Calculated properties

Crystal	Space group	System	Method	Remark	Result	observed
MnCo2Ge	Fm-3m	-	DFT (LDA)	-	DOS near E_F (about ±0.4 eV) 0.504 states/eV per atom; degree of spin polarisation around E_F 32.42 %; largest atomic spin magnetic moment 2.879 μ_B	ordered moment 3.25 μB (for Mn, XMCD)
YMn7O12	Im-3	-	PBEsol+DMFT	not the ground state	largest lasting magnetic moment of any d shell in the paramagnetic regime 3.961 μ_B; maximum instantaneous local moment of a d shell 4.039 μ_B	-
In2GaP2As	Cm	(010) face, 8.2 Å slab	r2SCAN+D3(BJ)-ATM	-	calculated lowest direct bandgap 1.600 eV	-
Mg2CdHgTe4	P3m1	(11-20) face, 4.6 Å slab	r2SCAN+D3(BJ)+SOC	doubtful: it includes the strain energy of another functional's geometry	surface energy γ 0.33 J m⁻²	-
Sc2Pd2Ga	Immm	-	DFT-PBEsol	-	compression modulus 120 GPa	-
corundum-type titanium(III) oxide	-	(11-20) face, 7.6 Å slab	DFT-PBEsol	-	surface energy γ 1.43 J m⁻²	-
La5AgPb3	P63/mcm	-	SevenNet-0 (machine-learned potential)	-	compression modulus 44 GPa	-
TiTa2W5	I4/mmm	-	DFT-r2SCAN	-	a 6.385 Å; unit-cell parameter c 6.399 Å	-
K2BiSbS2Se2	Cm	-	PET-MAD-S 1.6 (machine-learned potential)	-	ΔH_f -0.88 eV atom⁻¹	-
Mn3Zn2Ga2	C2/m	-	PET-OMat-S (machine-learned potential)	-	modulus of rigidity (Hill average) 36.37 GPa; E_Hill 95.01 GPa; VRH Poisson's ratio 0.306; longitudinal acoustic velocity (polycrystalline average) 4.193 km/s; v_t (polycrystal) 2.216 km/s; Θ_D (elastic) 306.5 K	-
Ir2ZnGa	Fm-3m	indium replacing gallium (InGa), on 1 of 8 sublattice sites	optB86b-vdW	-	DOS near E_F (about ±0.4 eV) 0.315 states/eV per atom	-
MgCd3O4	Pmmm	-	SevenNet-0 (machine-learned potential)	-	compression modulus 139 GPa	-
α-MoB2	P6/mmm	Se substituting for B, 1 in 16	DFT (LDA)	-	DOS near E_F (about ±0.4 eV) 0.511 states/eV per atom	-
Cu6InGa	P-6m2	-	DFT-r2SCAN	-	DOS near E_F (about ±0.4 eV) 0.288 states/eV per atom	-
HfZrPtSe6	Cm	freestanding sheet, thickness 1 layer	DFT-HSE06	-	calculated lowest direct bandgap 1.312 eV	-
Mg3Ag12Al	P4/mmm	-	optB88-vdW	-	DOS near E_F (about ±0.4 eV) 0.295 states/eV per atom	-
InSiTe3	P-31m	freestanding sheet, 2-layer slab	r2SCAN+D3(BJ)	-	electron effective mass 0.29 m_e	-
Co7Ga	Fm-3m	Sn substituting for Ga, 1 in 4	DFT-PBEsol	-	DOS near E_F (about ±0.4 eV) 1.382 states/eV per atom; degree of spin polarisation around E_F -55.17 %; total spin magnetic moment of the cell 39.25 μ_B; largest atomic spin magnetic moment 1.570 μ_B	-
Ru5Ir4	I4/mmm	(100) face, 8.0 Å slab	DFT-r2SCAN	-	average nearest-neighbor distance 2.566 Å; geometric slab thickness excluding atomic radii 6.531 Å; separation of the closest pair of atoms 2.522 Å	-
Fe4ZnGa	C2/m	(010) face, 4.0 Å slab	DFT-r2SCAN	-	surface energy γ 1.97 J m⁻²	-
Cs2PbBr4	C2/m	(100) face, 18.7 Å slab	DFT-PBEsol	-	calculated energy band gap 2.77 eV	-
Sn3Si5C3Ge5	Pm	neutral C-on-Ge antisite (site 2 of 5), 32-atom cell, from the pure elements	DFT-PBEsol	-	defect formation enthalpy ΔH_f 1.60 eV	-
AuCu7Sn8	P2/m	-	PBEsol+D3(BJ)	-	DOS near E_F (about ±0.4 eV) 0.336 states/eV per atom	-
ZrSe2 (zirconium diselenide)	R-3m	freestanding sheet, 2-layer slab	TASK	-	EA 4.89 eV	ZrSe2 (P-3m1): electron affinity 5.02 eV ((001) face, photoemission threshold minus known band gap)
Hf2Se (dihafnium selenide)	-	(0001) thin film, thickness ≈ 12 Å, Sn substituted for the outermost Hf	HSEsol	doubtful: this k-mesh is coarse for a metal	work function Φ 3.27 eV	-
B6P5As	Cm	selenium replacing phosphorus (SeP) (site 2 of 5), on 1 of 10 sublattice sites	PET-MAD-S 1.6 (machine-learned potential)	-	energy of substitution 1.15 eV	-
Cu2ZnSnS4 (CZTS)	Pmn21	gallium replacing zinc (GaZn), on 1 of 4 sublattice sites	DFT-HSE06	doubtful	calculated max. energy gap near E_F 0.800 eV	-
FeAlGe	P42/mmc	cobalt replacing iron (CoFe), on 1 of 8 sublattice sites	r2SCAN+rVV10	-	DOS near E_F (about ±0.4 eV) 0.592 states/eV per atom	-
Mg2Y2AgAu3	I4mm	-	r2SCAN+SOC	-	volume 20.4 Å^3/atom	-
VPd2Ag	P4/mmm	copper replacing palladium (Cu_{Pd}), on 1 of 16 sublattice sites	DFT-r2SCAN	-	DOS near E_F (about ±0.4 eV) 0.806 states/eV per atom	-
Co3In2O8	C2/m	neutral Co vacancy (site 2 of 2), 26-atom cell	DFT-PBEsol	-	DOS near E_F (about ±0.4 eV) 0.480 states/eV per atom; degree of spin polarisation around E_F -55.42 %; total spin magnetic moment of the cell 4.998 μ_B; largest atomic spin magnetic moment 0.943 μ_B	-
FeVO4 (iron vanadate)	Imma	neutral iron-site vacancy (v_{Fe}), 24-atom supercell, elemental reference states	DFT-HSE06	doubtful: it includes the strain energy of another functional's geometry	defect formation enthalpy ΔH_f 10.28 eV	-